- selenium dioxide (SeO<sub>2</sub>) (P2<sub>1</sub>2<sub>1</sub>2<sub>1</sub>), at 300 kelvin: r2SCAN+rVV10 lattice thermal conductivity (a) 3.0 W/(m K), lattice thermal conductivity (b) 1.3 W/(m K), lattice thermal conductivity (c) 1.8 W/(m K)
- sodium lithium lanthanum phosphide NaLi<sub>2</sub>LaP<sub>2</sub> (P-3m1), at 300 kelvin: r2SCAN lattice thermal conductivity 2.9 W/(m K), isotopically pure lattice thermal conductivity 2.9 W/(m K), lattice thermal conductivity in 100 nm grains 2.1 W/(m K), lattice thermal diffusivity 1.5 mm²/s, isochoric heat capacity 1.92 MJ/(m³ K), heat capacity weighted anharmonic linewidth percent of frequency 2.6
- CaVP<sub>2</sub>O<sub>7</sub> (P-1), at 600 kelvin: r2SCAN+U lattice thermal conductivity (a) 1.7 W/(m K), lattice thermal conductivity (b) 2.2 W/(m K), lattice thermal conductivity (c) 1.8 W/(m K)
- tungsten difluoride dioxide (WO<sub>2</sub>F<sub>2</sub>) (Cmcm), at 600 kelvin: r2SCAN+rVV10 lattice thermal conductivity 3.6 W/(m K), isotopically pure lattice thermal conductivity 3.6 W/(m K), lattice thermal conductivity in 100 nm grains 3.3 W/(m K), lattice thermal diffusivity 1.2 mm²/s, isochoric heat capacity 3.03 MJ/(m³ K), heat capacity weighted anharmonic linewidth percent of frequency 4.9
- defect chalcopyrite cadmium indium telluride (I-4), at 300 kelvin: r2SCAN+rVV10 lattice thermal conductivity (a) 2.6 W/(m K), lattice thermal conductivity (b) 2.6 W/(m K), lattice thermal conductivity (c) 2.8 W/(m K) [measured: thermal conductivity = 1.2 W/(m K) (300 K)]
- Sr<sub>6</sub>Te<sub>3</sub>Se<sub>2</sub>S (C2/m), at 300 kelvin: r2SCAN+rVV10 lattice thermal conductivity (a) 5.7 W/(m K), lattice thermal conductivity (b) 5.4 W/(m K), lattice thermal conductivity (c) 5.2 W/(m K)
- CaCuGe2O6 (P21/c), at 600 K: r2SCAN lattice thermal conductivity (a) 2.0 W/(m K), lattice thermal conductivity (b) 1.9 W/(m K), lattice thermal conductivity (c) 2.4 W/(m K)
- PdSi<sub>4</sub>P<sub>4</sub> (P1), at 300 kelvin: r2SCAN lattice thermal conductivity (a) 11 W/(m K), lattice thermal conductivity (b) 11 W/(m K), lattice thermal conductivity (c) 13 W/(m K)
- La<sub>4</sub>O<sub>4</sub>SeS<sub>2</sub> (Amm2), at 300 kelvin: r2SCAN lattice thermal conductivity 6.3 W/(m K), isotopically pure lattice thermal conductivity 6.3 W/(m K), lattice thermal conductivity in 100 nm grains 4.1 W/(m K), lattice thermal diffusivity 3.5 mm²/s, isochoric heat capacity 1.78 MJ/(m³ K), heat capacity weighted anharmonic linewidth percent of frequency 1.7
- Cu<sub>2</sub>SnSe<sub>2</sub>S (Cmc2<sub>1</sub>), at 300 kelvin: r2SCAN lattice thermal conductivity 5.6 W/(m K), isotopically pure lattice thermal conductivity 5.6 W/(m K), lattice thermal conductivity in 100 nm grains 2.2 W/(m K), lattice thermal diffusivity 3.1 mm²/s, isochoric heat capacity 1.77 MJ/(m³ K), heat capacity weighted anharmonic linewidth percent of frequency 3.5
- lanthanum aluminum telluride LaAlTe<sub>2</sub> (Pm), at 600 kelvin: r2SCAN+rVV10 lattice thermal conductivity 2.3 W/(m K), isotopically pure lattice thermal conductivity 2.4 W/(m K), lattice thermal conductivity in 100 nm grains 1.9 W/(m K), lattice thermal diffusivity 1.7 mm²/s, isochoric heat capacity 1.40 MJ/(m³ K), heat capacity weighted anharmonic linewidth percent of frequency 2.9
- Cu<sub>3</sub>VTeS<sub>3</sub> (R3m), at 600 kelvin: r2SCAN lattice thermal conductivity (a) 3.4 W/(m K), lattice thermal conductivity (b) 3.4 W/(m K), lattice thermal conductivity (c) 3.6 W/(m K)
- TlF3 (Pnma), at 300 K: r2SCAN lattice thermal conductivity (a) 3.0 W/(m K), lattice thermal conductivity (b) 2.0 W/(m K), lattice thermal conductivity (c) 2.0 W/(m K)
- Ga7S10 (R32), at 300 K: r2SCAN lattice thermal conductivity (a) 4.1 W/(m K), lattice thermal conductivity (b) 4.1 W/(m K), lattice thermal conductivity (c) 6.8 W/(m K)
- MgPtO3 (R3c), at 300 K: r2SCAN lattice thermal conductivity (a) 37 W/(m K), lattice thermal conductivity (b) 37 W/(m K), lattice thermal conductivity (c) 46 W/(m K)
- Ca<sub>3</sub>BCNCl<sub>2</sub> (Pnma), at 600 kelvin: r2SCAN lattice thermal conductivity (a) 1.0 W/(m K), lattice thermal conductivity (b) 2.8 W/(m K), lattice thermal conductivity (c) 1.4 W/(m K)
- Zn<sub>2</sub>SnSiN<sub>4</sub> (Pmn2<sub>1</sub>), at 600 kelvin: r2SCAN lattice thermal conductivity 16 W/(m K), isotopically pure lattice thermal conductivity 17 W/(m K), lattice thermal conductivity in 100 nm grains 7.1 W/(m K), lattice thermal diffusivity 5.1 mm²/s, isochoric heat capacity 3.17 MJ/(m³ K), heat capacity weighted anharmonic linewidth percent of frequency 1.6
- cobalt manganese oxide CoMnO<sub>4</sub> (Pmc2<sub>1</sub>), at 300 kelvin: r2SCAN+U+rVV10 lattice thermal conductivity (a) 180 W/(m K), lattice thermal conductivity (b) 160 W/(m K), lattice thermal conductivity (c) 4.7 W/(m K)
- LaPO4 (Cmcm), at 300 K: r2SCAN lattice thermal conductivity (a) 7.0 W/(m K), lattice thermal conductivity (b) 8.0 W/(m K), lattice thermal conductivity (c) 7.3 W/(m K) [measured: LaPO4 (P21/c): thermal conductivity = 3.61 W/(m K) (polycrystal, 298 K, from thermal diffusivity)]
- Ba2Mn2Sb2O (P63/mmc), at 300 K: r2SCAN+rVV10 lattice thermal conductivity (a) 4.7 W/(m K), lattice thermal conductivity (b) 4.7 W/(m K), lattice thermal conductivity (c) 3.5 W/(m K)
- α-Hg3S2Cl2 (I213), at 300 K: r2SCAN+rVV10 lattice thermal conductivity 0.84 W/(m K), isotopically pure lattice thermal conductivity 0.84 W/(m K), lattice thermal conductivity in 100 nm grains 0.63 W/(m K), lattice thermal diffusivity 0.55 mm²/s, isochoric heat capacity 1.53 MJ/(m³ K), heat capacity weighted anharmonic linewidth percent of frequency 4.4
- Sr3AlHO4 (I4/mcm), at 300 K: r2SCAN lattice thermal conductivity (a) 2.0 W/(m K), lattice thermal conductivity (b) 2.0 W/(m K), lattice thermal conductivity (c) 2.2 W/(m K)
- Cd<sub>2</sub>Ge<sub>2</sub>As<sub>3</sub>P (C2), at 300 kelvin: r2SCAN+rVV10 lattice thermal conductivity 7.1 W/(m K), isotopically pure lattice thermal conductivity 7.2 W/(m K), lattice thermal conductivity in 100 nm grains 2.9 W/(m K), lattice thermal diffusivity 4.5 mm²/s, isochoric heat capacity 1.59 MJ/(m³ K), heat capacity weighted anharmonic linewidth percent of frequency 1.2
- AgScSi2O6 (C2/c), at 600 K: r2SCAN lattice thermal conductivity (a) 1.6 W/(m K), lattice thermal conductivity (b) 1.5 W/(m K), lattice thermal conductivity (c) 2.9 W/(m K)